First-principles data

With HSE06+D3, we obtain for hexachlorobenzene (C6Cl6) (+0.5% isotropic strain within the (100) plane) (remark: doubtful) a hole effective mass (harmonic mean over directions) of 3.592 mₑ.
With DFT-r2SCAN, we obtain for Ba2BiPO2Te3 (Cm) a heat of formation of -1.53 eV atom⁻¹.
Calculations on MgHg2Zn3Te6 (Pmm2) with GLLB-SC yield an electron effective mass m* of 0.07 mₑ.
With DFT (LDA), we obtain for Sr3BiO6 (R-3) a mean atomic volume of 16.1 A^3/atom.
Measurements on LaAg3Al2 (P6/mmm) find a volume of 20.21 Å³/atom (diffraction). With HSE12s, we obtain for LaAg3Al2 (P6/mmm) a mean atomic volume of 20.6 A^3/atom.
Calculations on Ti2Cu3 (I4/mmm) with DFT-HSE06 (remark: doubtful: the k-mesh, or the interpolation on it, may be too coarse) yield a net spin moment of 0.30 μB per atom.
Calculations on FeOI (P2/c) with r²SCAN+rVV10 yield a largest local spin magnetic moment μ_spin of 3.782 μ_B.
With DFT-PBEsol, we obtain for NiPdAuZn3 (I4/mmm) (+0.75% isotropic strain within the (110) plane) a mean atomic volume of 13.6 A^3/atom.
Calculations on Ni3Co7 (C2/m) with EAM (force field) yield a frequency of the lowest Γ-point optical mode (negative values denote imaginary frequencies) of 103.1 1/cm.
Calculations on C4H6N4O3S2 (P-1) (under 1 GPa pressure) with DFT (LDA) (remark: doubtful) yield a hole effective mass (harmonic mean over directions) of 5.187 mₑ.
In experiments on unstrained MgF2 (P42/mnm), the highest zone-centre phonon is 515 cm⁻¹ (polarized Raman scattering at room temperature). Calculations on rutile MgF2 (P42/mnm) (-2% biaxial strain in the (001) plane) with DFT-PBEsol (remark: without LO-TO splitting) yield a maximum zone-center phonon frequency (no LO-TO splitting) of 534 1/cm.
With PET-OMat-S (machine-learned potential), we obtain for InBP2 (P3m1) (-0.75% isotropic strain within the (0001) plane) a strain-induced change in total energy of 0.850 meV/atom and a direction-averaged in-plane stress σ_ip (positive for tension) of -0.963 GPa.
Calculations on Cd2Pb4I11Br (Pm) with r²SCAN+rVV10 yield a bulk modulus of 16 GPa.
Calculations on In4GaSb5 (R-3m) with DFT-PBEsol yield a heat of formation of 0.01 eV atom⁻¹.
With HSE12s, we obtain for PdAuAl2 (P-3m1) (on the lattice of PdAuIn2) a calculated energy gap of 0.00 eV.
Calculations on MoTlOCl4 (C2) (+1% uniaxial strain along [001]) with rev-vdW-DF2 yield a mean atomic volume of 23.8 A^3/atom.
With rVV10, we obtain for C4H9NO4Te (Pc) a heat of formation of -0.59 eV atom⁻¹.
With SCAN0, we obtain for BaLuCuS2Se (Cmcm) (on the lattice of BaLaCuS2Se) a calculated energy gap of 3.00 eV.
With PET-OMat-S (machine-learned potential), we obtain for U2CoPtSn (Pmc21) (remark: doubtful: it relaxed to a cell whose proportions differ from the given one's by over 8%) a heat of formation of -0.40 eV atom⁻¹.
Calculations on PAs3Te6 (P2_1/m) with optPBE-vdW (remark: doubtful: it includes the strain energy of another functional's geometry) yield a heat of formation of 0.07 eV atom⁻¹.
With DFT-HSE06, we obtain for Sc3O4At (P4/mmm) a density of 5.423 g/cm³, an average nearest-neighbor distance of 2.247 Å, a lattice parameter along the a axis of 3.737 Å, a cell length c of 8.966 Å and a mean first-shell distance ⟨R⟩ for the Sc site of 2.144 Å.
Calculations on RhCu (Pm-3m) with DFT-PBEsol yield a C12 of 213.3 GPa, a C44 of 143.5 GPa, a largest local spin magnetic moment μ_spin of 0.675 μ_B and a ν (Hill average) of 0.393.
Calculations on SrCr2O5 (P2_1/m) with DFT-PBEsol yield a transverse elastic wave velocity in the polycrystal of 3.006 km/s and a θ_D from elastic constants of 427.2 K.
With r²SCAN+rVV10, we obtain for Ni2AgAl3 (P3m1) a mean atomic volume of 13.7 A^3/atom.
With HSEsol, we obtain for Ti5Co2 (C2/c) (under 5 GPa pressure) (remark: doubtful: the cell's symmetry or starting geometry may have kept it from a lower structure) a density of electronic states g(E) within roughly 0.4 eV on either side of the Fermi level of 0.475 states/eV per atom.
With rev-vdW-DF2, we obtain for Sb4Se3 (R-3m) (-1.5% isotropic strain within the (0001) plane) a lattice parameter along the a axis of 4.104 Å, a cell length c of 40.23 Å, a density of 6.146 g/cm³, an average nearest-neighbor distance of 2.873 Å, a minimum first-shell distance around Sb of 2.833 Å and a first-shell Sb bond distance (max.) of 3.004 Å.
Calculations on SnPt2SSe5 (P3m1) (+3% biaxial strain in the (0001) plane) with r²SCAN+D3(BJ) yield a lattice parameter along the a axis of 3.843 Å, a cell length c of 15.82 Å, a density of 7.679 g/cm³, an average nearest-neighbor distance of 2.579 Å, a minimum first-shell distance around Sn of 2.631 Å and a first-shell Sn bond distance (max.) of 2.714 Å.
Calculations on HfZrCu2Ga2 (P-3m1) with DFT-r2SCAN yield a density of electronic states g(E) within roughly 0.4 eV on either side of the Fermi level of 0.592 states/eV per atom.
With DFT-PBEsol, we obtain for h-ZrRuP (P-62m) (-0.5% isotropic strain within the (11-20) plane) (remark: doubtful: the average over energy may be far from the value at the Fermi level itself, and can even change the other way) a density of electronic states g(E) within roughly 0.2 eV on either side of the Fermi level of 0.629 states/eV per atom.
Calculations on Ir5Ni3 (I-4m2) (under biaxial strain of -2.4% in the (001) plane, other dimensions fixed) with DFT-HSE06 yield a calculated energy gap of 0.00 eV.
With DFT-r2SCAN, we obtain for HgIn4P4Se (R3m) (on the lattice of HgIn4P4S) an average nearest-neighbor distance of 2.527 Å and a Se-site bond length averaged over the 4 nearest neighbours of 2.666 Å.
Calculations on Ba2AgAuIn (Imm2) with vdW-DF2 (remark: doubtful: it relaxed to a cell whose proportions differ from the given one's by over 8%) yield a density of electronic states g(E) within roughly 0.2 eV on either side of the Fermi level of 0.792 states/eV per atom.